Calculated properties

ordered GaAs<sub>0.75</sub>P<sub>0.25</sub> (space group P-43m, #215) by G0W0 with spin-orbit coupling → computed E<sub>gap</sub> 1.70 eV [experimental value: GaAs0.75P0.25 (alloy, F-43m): band gap 1.72 eV (film, photoluminescence)]